Mn3O4 (I41/amd) was studied in r²SCAN+rVV10, where its lattice constant a equals 5.732 Å and its lattice constant c equals 9.371 Å. Measurements on it find a = 5.75, c = 9.42 Å (tetragonal).
zincblende beryllium sulphide (F-43m) was studied in B3LYP, where its lattice constant a equals 4.898 Å. As measured, it has a = 4.85 Å (zincblende, 298 K).
lacunar spinel GaV4Se8 (F-43m) was studied in AM05, where its lattice constant a equals 10.006 Å. When GaV4Se8 (F-43m) is measured, a = 10.135 Å (diffraction).
sodium hydride (NaH) (Fm-3m) was studied in vdW-DF2, where its lattice constant a equals 4.808 Å. When it is measured, a = 4.879 Å (fcc).